Calculated properties

According to PBEsol, a neutral vacant O site (site 1 of 2) in Ba1 Ca1 O8 W2 (space group I-4) (calculated in a cell of 24 atoms) has a calculated max. energy gap near E<sub>F</sub> of 2.448 eV and a calculated ε(lowest unoccupied) − ε(highest occupied) of 1.438 eV.
According to LAK, As substituting for Se in rock-salt CaSe (space group Fm-3m) (1 in 16) has a calculated max. energy gap near E<sub>F</sub> of 2.318 eV and a calculated ε(lowest unoccupied) − ε(highest occupied) of 0.000 eV. As measured, undoped CaSe (NaCl structure, Fm-3m) has a band gap of 3.85 eV (2 K, indirect, X-Gamma).
At the HSE06 level, Ge1 Hf1 O4 (space group F-43m) shows a calculated max. energy gap near E<sub>F</sub> of 6.157 eV and a calculated ε(lowest unoccupied) − ε(highest occupied) of 6.157 eV.
At the r²SCAN level, Ge1 Si1 (space group P6<sub>3</sub>/mmc) shows a calculated max. energy gap near E<sub>F</sub> of 0.637 eV and a calculated ε(lowest unoccupied) − ε(highest occupied) of 0.637 eV. In experiments on Si0.5Ge0.5 (alloy, amorphous), the optical gap is 1.45 eV (film, hydrogenated a-Si,Ge:H, about 50 at.% Ge, glow discharge, Tauc plot).
At the LDA level, Cl substituting for O (site 1 of 4) in Mg6CdO7 (space group R-3m) (14.3% Cl) shows a calculated max. energy gap near E<sub>F</sub> of 1.107 eV and a calculated ε(lowest unoccupied) − ε(highest occupied) of 0.000 eV.
According to HSE06@PBE, the neutral Se self-interstitial in Mo1 Se4 W1 (space group P-6m2) (calculated in a cell of 24 atoms) (remark: doubtful: the cells may differ in a second way, such as a distortion that only some of them made, so their differences needn't come from the stated change) has a calculated max. energy gap near E<sub>F</sub> of 0.802 eV and a calculated ε(lowest unoccupied) − ε(highest occupied) of 0.802 eV. When Mo0.5W0.5Se2 (monolayer, P63/mmc) is measured, the optical gap is 1.57 eV (monolayer, 300 K, photoluminescence).
According to HSE03, Se replacing I in Br1 I1 Rb2 (space group P4/mmm) (on 1 of 8 sublattice sites) has a calculated max. energy gap near E<sub>F</sub> of 2.950 eV, a calculated ε(lowest unoccupied) − ε(highest occupied) of 1.269 eV, a total spin moment per cell of 1 Bohr magnetons and a largest local spin magnetic moment μ<sub>spin</sub> of 0.513 Bohr magnetons.
At the PBEsol level, a neutral vacant Hf site (site 1 of 2) in Ge1 Hf2 O8 Si1 (space group I-4m2) (calculated in a cell of 36 atoms) (remark: doubtful: the cell, or its vacuum, may be too small for this result) shows a calculated max. energy gap near E<sub>F</sub> of 3.282 eV and a calculated ε(lowest unoccupied) − ε(highest occupied) of 1.027 eV.
According to HSE06@PBE, C3 Si2 (space group I-4m2) has a calculated max. energy gap near E<sub>F</sub> of 2.099 eV and a calculated ε(lowest unoccupied) − ε(highest occupied) of 2.099 eV.
At the PBEsol+D3(BJ) level, a neutral H interstitial in Ag2CdO4 (space group I41/amd) (28-atom cell) (remark: doubtful: the moment doesn't fit the electron count, so bands are partly filled on this k-mesh) shows a calculated max. energy gap near E<sub>F</sub> of 0.440 eV and a calculated ε(lowest unoccupied) − ε(highest occupied) of 0.000 eV.
At the HSE06@PBE level, Al1 In1 P2 (space group P-4m2) shows a calculated max. energy gap near E<sub>F</sub> of 2.263 eV and a calculated ε(lowest unoccupied) − ε(highest occupied) of 2.263 eV. In the lab, Al0.5In0.5P (alloy, F-43m) shows a smallest direct gap of 2.69 eV (film, 5 K).
At the PBE0@PBE level, Al2 O8 Sn1 Zn3 (space group Cm) shows a calculated max. energy gap near E<sub>F</sub> of 4.429 eV and a calculated ε(lowest unoccupied) − ε(highest occupied) of 4.429 eV.
At the HSE06@PBE level, the neutral Si self-interstitial in α-Si<sub>3</sub>N<sub>4</sub> (space group P31c) (calculated in a cell of 28 atoms) shows a calculated max. energy gap near E<sub>F</sub> of 2.163 eV and a calculated ε(lowest unoccupied) − ε(highest occupied) of 1.726 eV. Experimentally, undoped Si3N4 (P31c) has an optical gap of 5.6 eV (powder, diffuse reflectance edge).
According to r²SCAN, Al replacing Ge in Ge1 O4 Si1 (space group P-42<sub>1</sub>m) (on 1 of 4 sublattice sites) has a calculated max. energy gap near E<sub>F</sub> of 4.170 eV and a calculated ε(lowest unoccupied) − ε(highest occupied) of 0.000 eV.
According to HSEsol, Pd replacing Ti in TiO<sub>2</sub>-II (on 1 of 8 sublattice sites) has a calculated max. energy gap near E<sub>F</sub> of 2.662 eV and a calculated ε(lowest unoccupied) − ε(highest occupied) of 2.662 eV. In the lab, TiO2 (Pbcn) shows an optical gap of 3.18 eV (nanostructure, roughly, taken as an indirect gap, at an unstated temperature, by EELS and diffuse reflectance, on a nanocrystalline powder).
According to mBJ, a neutral vacant Ca site (10-fold site) in gamma-Ca<sub>3</sub>P<sub>2</sub>O<sub>8</sub> (calculated in a cell of 52 atoms) has a calculated max. energy gap near E<sub>F</sub> of 7.356 eV and a calculated ε(lowest unoccupied) − ε(highest occupied) of 0.000 eV.
According to PBE, Ni1 Sn1 Ti1 (space group I-4m2) (ε<sub>biaxial</sub> = +0.75%, strain plane (001)) has a calculated max. energy gap near E<sub>F</sub> of 0.409 eV and a calculated ε(lowest unoccupied) − ε(highest occupied) of 0.409 eV.
According to PBE+D3(BJ), Ag1 Br4 Sb1 (space group P2/m) has a calculated max. energy gap near E<sub>F</sub> of 1.365 eV and a calculated ε(lowest unoccupied) − ε(highest occupied) of 1.365 eV.
According to r²SCAN, Al1 Ga3 N3 P1 (space group Cm) has a calculated max. energy gap near E<sub>F</sub> of 0.425 eV and a calculated ε(lowest unoccupied) − ε(highest occupied) of 0.425 eV.
According to LDA, a neutral vacant Al site (site 2 of 4) in Al4 As1 Ga4 P7 (space group P3m1) (calculated in a cell of 48 atoms) (remark: doubtful: the moment doesn't fit the electron count, so bands are partly filled on this k-mesh) has a calculated max. energy gap near E<sub>F</sub> of 0.827 eV and a calculated ε(lowest unoccupied) − ε(highest occupied) of 0.000 eV.
According to HSE06, a neutral vacant Co site (next to 4 F and 2 O) in Co5 F5 Na1 O3 (space group Cm) (calculated in a cell of 28 atoms) (remark: not the ground state) has a calculated max. energy gap near E<sub>F</sub> of 0.716 eV, a calculated ε(lowest unoccupied) − ε(highest occupied) of 0.716 eV, a total spin moment per cell of 27 Bohr magnetons and a largest local spin magnetic moment μ<sub>spin</sub> of 2.989 Bohr magnetons.
According to rev-vdW-DF2, a neutral vacant Sb site in Ge2 Sb1 Sc1 Te5 (space group P3m1) (calculated in a cell of 36 atoms) has a calculated max. energy gap near E<sub>F</sub> of 0.559 eV and a calculated ε(lowest unoccupied) − ε(highest occupied) of 0.000 eV.
According to r²SCAN, As3 In5 P2 (space group Cm) has a calculated max. energy gap near E<sub>F</sub> of 0.393 eV and a calculated ε(lowest unoccupied) − ε(highest occupied) of 0.393 eV. In experiments on As3 In5 P2 (alloy, F-43m), the band gap is 0.79 eV (film, 77 K, photoluminescence).
According to rSCAN, Br substituting for S in zinc-blende ZnS (space group F-43m) (12.5% Br) has a calculated max. energy gap near E<sub>F</sub> of 2.062 eV and a calculated ε(lowest unoccupied) − ε(highest occupied) of 0.000 eV. When undoped ZnS (sphalerite, F-43m) is measured, the band gap is 3.54 eV (298 K).
According to HSE06@PBE, Se3 Te1 W2 (space group P-1) has a calculated max. energy gap near E<sub>F</sub> of 1.297 eV and a calculated ε(lowest unoccupied) − ε(highest occupied) of 1.297 eV.
According to PBE, T2-MgAl<sub>2</sub>C<sub>2</sub> has a calculated max. energy gap near E<sub>F</sub> of 1.718 eV and a calculated ε(lowest unoccupied) − ε(highest occupied) of 1.718 eV.
According to PBEsol, Se substituting for I (2-fold site) in TlAg2I3 (space group Cmcm) (1 in 12) has a calculated max. energy gap near E<sub>F</sub> of 1.553 eV and a calculated ε(lowest unoccupied) − ε(highest occupied) of 0.190 eV.
At the PBEsol level, Mg1 O2 Zn1 (space group P3m1) shows a calculated max. energy gap near E<sub>F</sub> of 1.275 eV and a calculated ε(lowest unoccupied) − ε(highest occupied) of 1.275 eV. Measurements on Mg0.5Zn0.5O (alloy) find a band gap of 4.5 eV (film).
At the HSEsol level, Ge2 O8 Si1 Sn1 (space group Cmm2) shows a calculated max. energy gap near E<sub>F</sub> of 3.176 eV and a calculated ε(lowest unoccupied) − ε(highest occupied) of 3.176 eV.
According to PBEsol, Al replacing Zn (site 5 of 5) in Mg3 O8 Zn5 (space group P3m1) (on 1 of 15 sublattice sites) has a calculated max. energy gap near E<sub>F</sub> of 0.874 eV and a calculated ε(lowest unoccupied) − ε(highest occupied) of 0.000 eV.
At the rev-vdW-DF2 level, Al5 As4 In1 P2 (space group Pmm2) shows a calculated max. energy gap near E<sub>F</sub> of 1.214 eV and a calculated ε(lowest unoccupied) − ε(highest occupied) of 1.214 eV.
At the rVV10 level, a neutral vacant Si site in alpha-cristobalite SiO<sub>2</sub> (calculated in a cell of 24 atoms) shows a calculated max. energy gap near E<sub>F</sub> of 3.518 eV and a calculated ε(lowest unoccupied) − ε(highest occupied) of 0.741 eV. In experiments on SiO2 (P3221), the optical gap is 8.5 eV (the onset of absorption, not the exciton's peak, at 80 K, by optical absorption, on a single crystal).